LaY12Zr2MoO24 (R-3, No. 148) by r²SCAN → computed Eg 0.61 eV
silicon ditelluride (SiTe2) (I-4, No. 82), boron incorporated on the silicon sublattice (B_Si) by derived from HSE06, and from the study of a defect (r2SCAN, against HSE06's band edges, with one trapped carrier's self-interaction removed) → ΔE between dopant acceptor level EA and nearest band edge 0.83 eV
Nd6CuW2O13Cl5 (P-1, No. 2) by r2SCAN+rVV10 (remark: 4f moments left out) → net magnetic moment μ 0.00 μB/atom
NaMg16Zn15HTe31 (Cm, No. 8) by HSEsol → volume 30.7 Å³ per atom
TlLuO2 (R-3m, No. 166) by HSE06 → computed smallest direct band-gap energy Eg,dir 2.15 eV, computed Eg (with SOC) 1.79 eV
Ti16Ge8O47Se (Pm, No. 6) by HSE06 → computed Eg 3.65 eV
Ni13Ir8B8 (Fm-3m, No. 225) by r²SCAN → ΔEf -0.18 eV atom⁻¹
RbLiIn2F6 (R3m) by r2SCAN+rVV10 → ρ 5.03 g/cm³, decomposition energy ΔEd (compound minus competing phases) 44 meV per atom, energy of cohesion 4.08 eV atom⁻¹
Ga2AlS4 (P-3m1, No. 164) by r2SCAN+rVV10 → ρ 3.42 g/cm³, decomposition energy ΔEd (compound minus competing phases) 20 meV per atom, energy of cohesion 4.10 eV atom⁻¹
NFO (NiFe2O4) (Imma, No. 74), (120)-oriented surface by r²SCAN → ionization potential 5.11 eV
CuPS (Pnma, No. 62) by r²SCAN → ΔEf -0.22 eV atom⁻¹
cadmium diarsenide (CdAs2) (I4122, No. 98) by HSE06 → computed Eg 0.93 eV [measured: band gap = 0.99 eV (300 K, optical absorption)]
Sr3Ag2Ga9 (Immm, No. 71) by r²SCAN → ΔEf -0.41 eV atom⁻¹
Ca6Mg19Al4 (F-43m, No. 216) by r²SCAN → ρ 1.85 g/cm³, decomposition energy ΔEd (compound minus competing phases) 20 meV per atom, energy of cohesion 2.16 eV atom⁻¹, density of states at the Fermi energy 0.55 per eV per atom
Cs2Li5Bi2 (P-3m1, No. 164) by r2SCAN+rVV10 → net magnetic moment μ 0.00 μB/atom
Eu4WO7 (P21), (001) surface by r²SCAN → work function 1.56 eV
MgZnBe2Te4 (I-4, No. 82) by HSE06 → computed Eg 2.86 eV
Ag3TiCl6 (P-31c, No. 163) by r²SCAN → net magnetic moment μ 0.00 μB/atom
(010) CsCuHfTe3 surface (Cmcm, No. 63) by r2SCAN+rVV10 → work function 1.31 eV
La7Pd3 (P63mc) by r²SCAN → shear modulus 11 GPa, Young's modulus E 30 GPa
BaIn2Te4 (Cccm, No. 66) by r2SCAN+rVV10 → volume 37.8 Å³ per atom
HgCd3Te8 (R-3) by r2SCAN+rVV10 → shear modulus 14 GPa, Young's modulus E 37 GPa
LiRh5In4 (C2/m) by r²SCAN → ΔEf -0.51 eV atom⁻¹
(001) Mg9Be surface (Pmmn, No. 59) by r²SCAN → specific surface energy 0.71 J/m^2